DFT results

Formula  Space group  System  experimental value  Method  Result
BaO  #186  -  BaO (rocksalt, Fm-3m): band gap = 4.0 eV  DD-r²SCANH with spin-orbit coupling  calculated energy gap 4.62 eV
MgAl<sub>2</sub>S<sub>4</sub>  #33  -  MgAl2S4 (Pnma): optical gap = 4.33 eV (at 13 K, by optical absorption, on a single crystal)  r²SCANh  calculated energy gap 4.67 eV
BaCo2NbN3  P-4m2  -  -  DFT-r2SCAN  enthalpy of formation -0.61 eV per atom
PbF<sub>2</sub>  #141  -  -  G₀W₀@r²SCAN (with r²SCAN's spin-orbit coupling added)  calculated spin-orbit-corrected G0W0 minimum direct gap 6.29 eV; calculated minimum direct gap minus fundamental gap from G0W0 with spin-orbit coupling 0.03 eV
Tl2HgSnTe4  I-42m  (321) surface  -  r²SCAN+rVV10  surface formation energy 0.38 J/m2
CF<sub>4</sub>  #217  -  -  optB86b-vdW  magnetization M 0.00 μB per atom
Sc<sub>4</sub>ZrN<sub>2</sub>  #194  -  -  DFT-r2SCAN  D<sub>calc</sub> 4.21 g/cc; decomposition energy ΔE<sub>d</sub> (compound minus competing phases) 20 meV per atom; cohesive energy per atom 5.72 eV per atom; N(E<sub>F</sub>) 0.46 per eV per atom
Zn<sub>3</sub>Al<sub>2</sub>SiO<sub>8</sub>  #12  -  -  DFT-r2SCAN  D<sub>calc</sub> 5.02 g/cc; decomposition energy ΔE<sub>d</sub> (compound minus competing phases) 74 meV per atom; cohesive energy per atom 5.27 eV per atom
MgGa<sub>2</sub>SiO<sub>6</sub>  #2  -  -  DFT-r2SCAN  D<sub>calc</sub> 4.67 g/cc; cohesive energy per atom 5.48 eV per atom
Cr<sub>2</sub>Mn<sub>2</sub>Ir<sub>3</sub>Pt  #25  -  -  DFT-r2SCAN  maximum local magnetic moment 3.75 Bohr magnetons; magnetisation μ<sub>0M</sub> 0.00 T; absolute DOS spin polarization at E<sub>F</sub> 0.00 %
ordered In<sub>0.5</sub>Al<sub>1.5</sub>O<sub>3</sub>  #155  -  -  DFT-r2SCAN  magnetization M 0.00 μB per atom
Li<sub>2</sub>VMo<sub>3</sub>N<sub>6</sub>  #193  double counting: following, bands: r2scan, kelvin: 600  -  r²SCAN+DMFT at 600 K, paramagnetic  calculated paramagnetic-phase band gap from dynamical mean-field theory 0.0 eV; largest long-time local moment (z component, paramagnetic DMFT) 0.90 Bohr magnetons; highest DMFT-calculated instantaneous local moment along the quantization axis 1.72 Bohr magnetons
HfMoFeCo<sub>3</sub>Al<sub>2</sub>  #25  -  -  DFT-r2SCAN  magnetization M 0.00 μB per atom
B<sub>5</sub>C<sub>2</sub>  #62  -  -  DFT-r2SCAN  V/N 7.2 Å^3/atom
W<sub>4</sub>CrFePtCu  #11  -  -  DFT-r2SCAN  V/N 14.7 Å^3/atom
Nb2Cr3C4  R-3m  -  -  DFT-r2SCAN  shear elastic modulus 110 GPa; modulus of elasticity 277 GPa
PtAu<sub>2</sub>O<sub>5</sub>  #11  -  -  DFT-r2SCAN  enthalpy of formation -0.24 eV per atom
HfZnP  #11  -  -  r²SCAN+rVV10  D<sub>calc</sub> 9.03 g/cc; decomposition energy ΔE<sub>d</sub> (compound minus competing phases) 79 meV per atom; cohesive energy per atom 4.86 eV per atom; N(E<sub>F</sub>) 0.34 per eV per atom
Sc<sub>8</sub>Ni<sub>5</sub>Ga<sub>3</sub>  #221  (211) slab, no spin  -  DFT-PBEsol  work function φ 3.49 eV
rock-salt CaTe  Fm-3m  -  cohesive energy = 662 kJ/mol (heats of formation), formation enthalpy = -263.6 kJ/mol (B1, 298.15 K)  the RPA on formation and cohesion (on r²SCAN's orbitals)  cohesive energy in the random-phase approximation 3.77 eV per atom; RPA formation energy -1.89 eV per atom
AlV2O4  I41/amd  -  -  r²SCAN+U  D<sub>calc</sub> 4.53 g/cc; decomposition energy ΔE<sub>d</sub> (compound minus competing phases) -47 meV per atom
Nb<sub>2</sub>VO<sub>3</sub>  #123  double counting: fixed, bands: pbesol, kelvin: 600  -  PBEsol+DMFT at 600 K with a fixed double counting, paramagnetic  calculated paramagnetic-phase band gap from dynamical mean-field theory 0.0 eV; m*/m<sub>DFT</sub> from DMFT 3.20; Sommerfeld coefficient γ per formula unit from DMFT 34.1 mJ/(mol K²); largest long-time local moment (z component, paramagnetic DMFT) 1.44 Bohr magnetons; highest DMFT-calculated instantaneous local moment along the quantization axis 2.09 Bohr magnetons
MnFeSbO<sub>6</sub>  #14  -  -  r²SCAN+U  shear elastic modulus 106 GPa; modulus of elasticity 272 GPa
CuGeO<sub>3</sub>  #62  -  -  r²SCAN+U  maximal altermagnetic spin-splitting energy 0.12 eV; average AM spin splitting 0.017 eV; energy by which the lowest altermagnetic ordering is favored over its best non-AM competitor 1.4 meV per magnetic atom
Er1 O9 Ru3  P-3m1, trigonal  -  -  DFT-r2SCAN  shear elastic modulus 53 GPa; modulus of elasticity 139 GPa
NbWFe<sub>4</sub>  #186  double counting: fixed, bands: r2scan, kelvin: 600  -  r²SCAN+DMFT at 600 K with a fixed double counting  percentage of magnetic-ion-derived states at the poorer edge of the DMFT gap E<sub>g</sub>, reported as 0 if E<sub>g</sub> is zero or set by a wide band 0.00 %
Cu2TiO5  Pnnm  -  -  DFT-r2SCAN  calculated energy gap 0.42 eV
GaSbPo2  R-3m  -  -  r²SCAN+D4  shear elastic modulus 30 GPa; modulus of elasticity 72 GPa
ZnSnP<sub>2</sub>  #33  -  ZnSnP2 (I-42d): band gap = 1.45 eV (298 K)  DFT-r2SCAN  calculated energy gap 1.26 eV
Mg3O2S  P3  -  -  r²SCAN+rVV10  D<sub>calc</sub> 3.10 g/cc; decomposition energy ΔE<sub>d</sub> (compound minus competing phases) 115 meV per atom; cohesive energy per atom 4.84 eV per atom
Y<sub>4</sub>MgIrSi<sub>2</sub>  #140  (100) slab  -  DFT-r2SCAN  surface formation energy 1.20 J/m2
Hf1 O6 Sn1 Zr1  P2_1/c, monoclinic  -  -  r²SCAN+rVV10  D<sub>calc</sub> 7.60 g/cc; decomposition energy ΔE<sub>d</sub> (compound minus competing phases) 21 meV per atom; cohesive energy per atom 6.88 eV per atom